## wurtzite BeO [P63mc], under +1.8% shear between [11-20] and [0001]
r2SCAN meta-GGA results
average distance from each atom to its closest neighbor: 1.640 Å
smallest first-neighbour distance of beryllium: 1.640 Å
first-shell Be bond distance (max.): 1.653 Å

## Ca2PtPd [Fm-3m]
r2SCAN meta-GGA results
V/N: 21.1 Å³/atom

## HfNbIr4Zn2 [P4/mmm]
DFT-LDA results
computed bandgap energy: 0.00 eV

## ZrRuIrSi2 [I-4m2]
r²SCAN-L results
computed bandgap energy: 0.00 eV

## VCoGe [F-43m]
DFT (PBEsol) results
bulk modulus B: 196 GPa

## Nb2Cu [P21/m]
r2SCAN meta-GGA results
lowest optical-branch frequency at the BZ center (negative for an imaginary mode): 87.06 cm-1

## rock-salt NbC [Fm-3m], +3.6% shear strain between [110] and [001]
r2SCAN meta-GGA results
average distance from each atom to its closest neighbor: 2.241 Å
smallest first-neighbour distance of carbon: 2.241 Å
first-shell C bond distance (max.): 2.241 Å

## AgAl5 [Pmmm]
DFT (PBEsol) results
remark: doubtful
average DOS within approximately ±0.2 eV of the Fermi level: 0.332 states/eV per atom

## chalcopyrite CuGaSe2
HSE06 hybrid DFT results
V/N: 22.2 Å³/atom
experiment: volume = 21.76 Å³/atom (293 K, diffraction)

## Cu3TaS4 [P-43m]
DFT-LDA results
E_f: -0.63 eV atom⁻¹

## CaBrF [F-43m]
r²SCAN+D3(BJ)-ATM results
maximum phonon frequency at Γ (simulation cell): 245.3 cm-1

## CdHgS2 [R3m]
HSE06 hybrid DFT results
computed bandgap energy: 1.04 eV